First-principles data

According to QSGW with the vertex, Li2Mo3S4 (P1, no. 1) has a QP energy gap at the vertex-corrected QSGW level of 2.06 eV and an Eg^dir (QSGW + vertex) of 2.16 eV. According to QSGW with the vertex, Tl3InO6 (R3, no. 146) has a QP energy gap at the vertex-corrected QSGW level of 1.28 eV and an Eg^dir (QSGW + vertex) of 1.28 eV. At the QSGW with the vertex level, hexagonal-diamond Ge (P63/mmc, no. 194) shows a QP energy gap at the vertex-corrected QSGW level of 0.53 eV and an Eg^dir (QSGW + vertex) of 0.53 eV. At the QSGW with the vertex level, SbSe2 (C2/m, no. 12) shows a QP energy gap at the vertex-corrected QSGW level of 1.23 eV and an Eg^dir (QSGW + vertex) of 1.34 eV. At the QSGW with the vertex level, anti-Ruddlesden–Popper Ca4As2O (I4/mmm) shows a QP energy gap at the vertex-corrected QSGW level of 2.76 eV and an Eg^dir (QSGW + vertex) of 2.99 eV. At the QSGW with the vertex level, BeZnP4 (P21/c, no. 14) shows a QP energy gap at the vertex-corrected QSGW level of 2.09 eV and an Eg^dir (QSGW + vertex) of 2.16 eV. At the QSGW with the vertex level, CsRb(SH)(SeH) (P21/m, no. 11) shows a QP energy gap at the vertex-corrected QSGW level of 5.65 eV and an Eg^dir (QSGW + vertex) of 5.65 eV. At the QSGW with the vertex level, In2(CN2)3 (R-3c, no. 167) shows a QP energy gap at the vertex-corrected QSGW level of 4.88 eV and an Eg^dir (QSGW + vertex) of 4.88 eV. At the QSGW with the vertex level, ScIn2GaO6 (R3) shows a QP energy gap at the vertex-corrected QSGW level of 5.19 eV and an Eg^dir (QSGW + vertex) of 5.22 eV. According to QSGW with the vertex, IrSiP (Pmn21, no. 31) has a QP energy gap at the vertex-corrected QSGW level of 0.14 eV and an Eg^dir (QSGW + vertex) of 0.73 eV. At the QSGW with the vertex level, columbite-type SnO2 shows a QP energy gap at the vertex-corrected QSGW level of 4.43 eV and an Eg^dir (QSGW + vertex) of 4.43 eV. When SnO2 (Pbcn) is measured, the band gap is 3.74 eV (film, optical transmission). At the QSGW with the vertex level, TlIn2O3(OH)3 (Pmn21, no. 31) shows a QP energy gap at the vertex-corrected QSGW level of 3.80 eV and an Eg^dir (QSGW + vertex) of 3.88 eV.